{"formula": "TiSi2O6", "sg": "C2", "xc": "MACE-MPA-0 (machine-learned potential)", "volume per atom [Å^3/atom]": 15.2}
{"formula": "AgTi3", "sg": "Pm-3m, cubic", "measured": "AgTi3 (P4/mmm): volume = 17.31 Å³/atom (diffraction)", "xc": "DFT (PBE)", "volume per atom [Å^3/atom]": 17.1}
{"formula": "PbSnS2", "sg": "P4/mmm", "case": "on the lattice of PbSnSe2", "xc": "PW91", "C44 [GPa]": 21.04, "Voigt-Reuss-Hill Poisson ratio ν_VRH": 0.204, "longitudinal sound speed in the polycrystalline material [km s⁻¹]": 3.477, "transverse sound velocity vt of the polycrystalline aggregate [km s⁻¹]": 2.119, "θD from elastic constants [K]": 227.2}
{"formula": "carborundum", "sg": "P6_3/mmc, hexagonal", "case": "P = 4 GPa", "measured": "SiC (8H, P63mc) at ambient pressure: band gap = 2.86 eV (indirect, exciton gap)", "xc": "hybrid DFT (HSE06)", "computed band-gap energy [eV]": 0.65}
{"formula": "hexagonal trilithium antimonide", "sg": "P6_3/mmc, hexagonal", "xc": "WC", "Voigt–Reuss–Hill shear modulus [GPa]": 25.84, "VRH Young's modulus [GPa]": 60.05, "C11 [GPa]": 77.96, "C12 [GPa]": 15.72, "C13 [GPa]": 1.29}
{"formula": "ordered Zr0.5Ti0.5PdSi2", "sg": "Pm, monoclinic", "xc": "LDA (VWN)", "density of states N(E) averaged over approximately EF ± 0.2 eV [states/eV per atom]": 0.313}
{"formula": "ordered Sn0.1Si0.9", "sg": "I-4m2, tetragonal", "case": "+1% uniaxial strain parallel to [001]", "xc": "PET-MAD-S 1.6 (machine-learned potential)", "lowest optical-branch frequency at the BZ center (negative for an imaginary mode) [cm^-1]": 79.24}
{"formula": "rock-salt magnesium monosulfide", "case": "+2% (001) biaxial strain", "xc": "PET-OMAD-S (machine-learned potential)", "E_strain [meV/atom]": 6.331, "⟨σ∥⟩ (tension positive) [GPa]": 2.779}
{"formula": "GaLuO3", "sg": "P6_3/mmc, hexagonal", "xc": "SevenNet-l3i5 (machine-learned potential)", "formation energy per atom [eV per atom]": -2.78}
{"formula": "In3AlP2As2", "sg": "Cm", "xc": "PET-OMat-S (machine-learned potential)", "volume per atom [Å^3/atom]": 26.4}
{"formula": "trisodium arsenide", "sg": "P6_3/mmc, hexagonal", "xc": "PET-OMAD-S (machine-learned potential)", "Voigt–Reuss–Hill shear modulus [GPa]": 13.91, "VRH Young's modulus [GPa]": 34.60, "C11 [GPa]": 45.87, "C12 [GPa]": 17.51, "C13 [GPa]": 5.91, "C33 [GPa]": 52.44}
{"formula": "GaTe", "case": "sheet, +3% biaxial strain in its plane", "xc": "DFT (PBEsol)", "remark": "without LO-TO splitting", "highest-frequency Γ mode without LO–TO splitting [cm^-1]": 274}